DFT results

We ran PBE on ZrBe2H2 [P-3m1] and found that its magnetization M is 0.00 μ_B/atom.

We ran r2SCAN+rVV10 on TiTa2NbS2 [P4mm] and found that its magnetization M is 0.00 μ_B/atom.

When Fe3Co2Ir3 [R-3m] is calculated with r²SCAN, the magnetization M is 2.06 μ_B/atom.

When Dy4N2Se3 [C2/m] is calculated with r²SCAN (remark: 4f moments left out), the magnetization M is 0.00 μ_B/atom.

We ran r2SCAN+rVV10 on Tl2Cu2TiS4 [P4_2/mcm] and found that its magnetization M is 0.00 μ_B/atom.

When MnB (Cmcm) is measured, the saturation moment per atom is 0.77 μB (10 K, vibrating-sample magnetometry). We ran PBE on MnB [Cmcm] and found that its magnetization M is 0.87 μ_B/atom.

We ran HSE06 on SrAgP [P-6m2] and found that its magnetization M is 0.00 μ_B/atom.

We ran r²SCAN on PtRuTe4 [Pmn2_1] and found that its magnetization M is 0.00 μ_B/atom.